Calculated properties

PET-OMAD-S (machine-learned potential) gives monoclinic AlSc<sub>3</sub>YN<sub>5</sub> [Cm] a shear modulus (Hill average) of 130.0 GPa, a Young's modulus (Hill average) of 317.2 GPa, a Poisson's ratio (Hill average) of 0.220, a longitudinal speed of sound in a polycrystal of 8.762 km/s, a transverse speed of sound in a polycrystal of 5.248 km/s and an elastic Debye temperature of 770.6 K.
DFT (r2SCAN) predicts that rock-salt NaF [Fm-3m] has a melting point of 1265 K. Experimentally, NaF (Fm-3m) has a melting point of 1269 K (CRC Handbook value).
PET-OMat-S (machine-learned potential) gives tetragonal PdCoFe<sub>2</sub> [P4/mmm] a volume of 13 Å³/atom.
mBJ gives hexagonal AlBNP [P-6m2] (lattice fixed to that of GaBNP) an electron effective mass of 0.33 m_e.
DFT-PBEsol gives hexagonal HfSiC<sub>2</sub> [P6<sub>3</sub>mc] ((10-10) in-plane biaxial strain of +1.5%, no out-of-plane cell relaxation) a lowest optical phonon at the zone centre (negative if imaginary) of 47.13 cm⁻¹.
PET-MAD-S 1.6 (machine-learned potential) gives tetragonal Sc<sub>2</sub>LaS<sub>4</sub>I [P4/mmm] (lattice fixed to that of LaSc<sub>2</sub>S<sub>4</sub>Br) a shear modulus (Hill average) of 8.75 GPa, a Young's modulus (Hill average) of 25.01 GPa, an elastic constant C11 of 92.12 GPa, an elastic constant C12 of 61.77 GPa, an elastic constant C13 of 37.02 GPa and an elastic constant C33 of 77.75 GPa.
LAK predicts that WMo [R-3m] (on the lattice of NbMo) has a computed band gap of 0.0 eV.
DFT-PBEsol predicts that monoclinic Al<sub>5</sub>CuIr [Cm] has a formation energy of -0.3 eV/atom.
PET-OMat-S (machine-learned potential) predicts that a sheet of Ga<sub>2</sub>TeSe (uniaxially strained by +2% along a shortest lattice vector, transverse dimensions unchanged) has a lowest optical phonon at the zone centre (negative if imaginary) of 47.12 cm⁻¹.
hybrid DFT (HSE06) predicts that trigonal Hg<sub>4</sub>SSe<sub>3</sub> [P3m1] (-1.2% equibiaxial strain in (0001)) has a computed band gap of 0.0 eV.
LAK predicts that orthorhombic MgBaTe<sub>2</sub>O<sub>7</sub> [Ama2] (uniaxial strain ε = +3% along [100]) has a computed band gap of 2.9 eV.
DFT-PBE gives hexagonal VScPSb [P6<sub>3</sub>mc] a volume of 19 Å³/atom.
DFT-PBEsol predicts that monoclinic TiSiN<sub>2</sub>O [Cc] (remark: doubtful) has a hole mass (harmonic mean over directions) of 2.200 m_e.
SevenNet-l3i5 (machine-learned potential) predicts that rhombohedral AlAuCdO<sub>4</sub> [R3m] has a formation energy of -1.2 eV/atom.
DFT-PBE gives In2AlGaMg2O8 [Pm] (+3% uniaxial strain along [001], other dimensions held) an electron effective mass of 0.26 m_e.
optB88-vdW predicts that orthorhombic SnHfO<sub>4</sub> [Cmmm] (uniaxial strain ε = -1.2% along [100]) has a volume of 13 Å³/atom.
rSCAN gives tetragonal CuNiRh [I4mm] (+1% equibiaxial strain in (001)) a magnetic moment of 0.5 μB/atom.
DFT-PBEsol gives tetragonal Sn<sub>2</sub>SrCaO<sub>6</sub> [P4/mmm] an elastic constant C33 of 313.6 GPa, an elastic constant C44 of 71.79 GPa, a Poisson's ratio (Hill average) of 0.266, a longitudinal speed of sound in a polycrystal of 6.911 km/s, a transverse speed of sound in a polycrystal of 3.901 km/s and an elastic Debye temperature of 546.3 K.
WC gives rutile-type ZrO<sub>2</sub> [P4<sub>2</sub>/mnm] an energy relative to the P21/c structure of 84.07 meV/atom.
PBE+D3(BJ) gives monoclinic TaZr<sub>2</sub>TiSe<sub>8</sub> [C2/m] (+1.5% equibiaxial strain in (100)) a lattice constant a of 24.72 Å, a lattice constant b of 3.651 Å, a lattice constant c of 6.326 Å, a density of 6.276 g/cm³, a mean distance to the nearest neighbour of 2.637 Å and a shortest distance from Se to its first shell of neighbours of 2.595 Å.
DFT-PBEsol gives rhombohedral Al<sub>3</sub>ScO<sub>6</sub> [R3] (remark: doubtful) a hole mass (harmonic mean over directions) of 1.026 m_e.
DFT (LDA) predicts that Cd2SnS2Se [Imm2] has a density of states within about 0.2 eV of the Fermi level of 0.168 states/eV per atom.
r2SCAN+rVV10 gives rhombohedral MnPbO<sub>2</sub> [R-3m] a largest spin moment on one atom of 3.851 μB.
PBE+rVV10L+U predicts that tetragonal SbFeO<sub>3</sub> [P4mm] (remark: not the ground state) has a magnetic moment of 1.0 μB/atom.